Simulation summary

CaMgSiO4 olivine; r2SCAN+D3; volume 12 Å³/atom; vs measured: volume = 12.20 Å³/atom (diffraction)
BIBO (BiB3O6); r2SCAN, at 300 K with vibrations; volume 12 Å³/atom; vs measured: volume = 11.13 Å³/atom (diffraction)
alpha-ThSi2-type LaSi2 (I41/amd); HSE06+D3; volume 21 Å³/atom
Tm2CdS4 thiospinel; PBE; volume 25 Å³/atom
Na2SrGeS4 (R3c, rhombohedral); vdW-DF3-opt2; volume 23 Å³/atom; vs measured: volume = 23.15 Å³/atom (296 K, diffraction)
AgCd2GaS4 (Pmn2_1, orthorhombic); RPBE; volume 25 Å³/atom; vs measured: volume = 23.30 Å³/atom (293 K, diffraction)
Heusler Rh2CuSn (Fm-3m); PET-OMATPES (a learned potential that was trained on r2SCAN), at its own relaxed structure and not DFT's; volume 15 Å³/atom; vs measured: volume = 14.51 Å³/atom (diffraction)
FeSi-type OsSi; MS2; volume 13 Å³/atom; vs measured: volume = 13.22 Å³/atom (diffraction)
PbBrF (P4/nmm, tetragonal); vdW-DF2; volume 25 Å³/atom; vs measured: volume = 22.10 Å³/atom (diffraction)
Zn3As2 (P4_2/nmc, tetragonal); revPBE; volume 22 Å³/atom; vs measured: volume = 20.33 Å³/atom (diffraction)
rock-salt SrSe (Fm-3m, cubic); revPBE; volume 32 Å³/atom; vs measured: volume = 30.23 Å³/atom (diffraction)
CsCl-type ZrIr; revPBE; volume 18 Å³/atom; vs measured: volume = 18.26 Å³/atom (diffraction)
CeTe3 (Cmcm, orthorhombic); rVV10; volume 33 Å³/atom; vs measured: CeTe3 (Ama2): volume = 31.13 Å³/atom (diffraction)
Cs3Nb2AsSe11 (Cc, monoclinic); PBE; volume 34 Å³/atom; vs measured: volume = 31.08 Å³/atom (diffraction)
rock-salt PbSe; vdW-DF3-opt2; volume 29 Å³/atom; vs measured: volume = 28.71 Å³/atom (diffraction)
In4Se3 (Pnnm); BLYP (remark: it relaxed far from the starting structure); volume 34 Å³/atom
RbAuCl4 (C2/c); r2SCAN; volume 30 Å³/atom; vs measured: volume = 29.33 Å³/atom (diffraction)
orthorhombic SiS2 (Ibam, orthorhombic); LDA; volume 23 Å³/atom; vs measured: volume = 24.65 Å³/atom (diffraction)
K3SmAs2S8 (C2/c, monoclinic); PBEsol; volume 27 Å³/atom; vs measured: volume = 27.49 Å³/atom (220 K, diffraction)
Ga2Sn2S5 (Pna2_1, orthorhombic); HSE06; volume 24 Å³/atom; vs measured: volume = 23.33 Å³/atom (diffraction)
NdB4 (P4/mbm, tetragonal); vdW-DF2; volume 11 Å³/atom; vs measured: volume = 10.56 Å³/atom (diffraction)
half-Heusler HfCoSb; r2SCAN+rVV10; volume 18 Å³/atom
Laves phase CsBi2 (Fd-3m); r2SCAN; volume 39 Å³/atom
Bi3(TeO6)(BO3) (P6_3, hexagonal); revPBE+D3; volume 14 Å³/atom; vs measured: volume = 13.97 Å³/atom (293 K, diffraction)
TmFeO3 (Pnma); B3LYP; volume 11 Å³/atom; vs measured: volume = 11.10 Å³/atom (diffraction)
CaGa2O4 (Pna21); r2SCANh; volume 13 Å³/atom; vs measured: volume = 12.69 Å³/atom (diffraction)
type-II clathrate Na3Si17; r2SCAN+D4; volume 20 Å³/atom
Pd3Pb (Pm-3m, cubic); rVV10; volume 18 Å³/atom; vs measured: volume = 16.16 Å³/atom (diffraction)
Zn2MoO4(SeO3) (P2_1, monoclinic); optB88-vdW; volume 14 Å³/atom; vs measured: volume = 13.87 Å³/atom (293 K, diffraction)
sulvanite Cu3NbSe4; RPBE; volume 25 Å³/atom
Heusler Ni2MnSn (Fm-3m); r2SCANh; volume 14 Å³/atom; vs measured: volume = 13.85 Å³/atom (diffraction)
Heusler Co2MnSi; PBE; volume 11 Å³/atom; vs measured: volume = 11.09 Å³/atom (diffraction)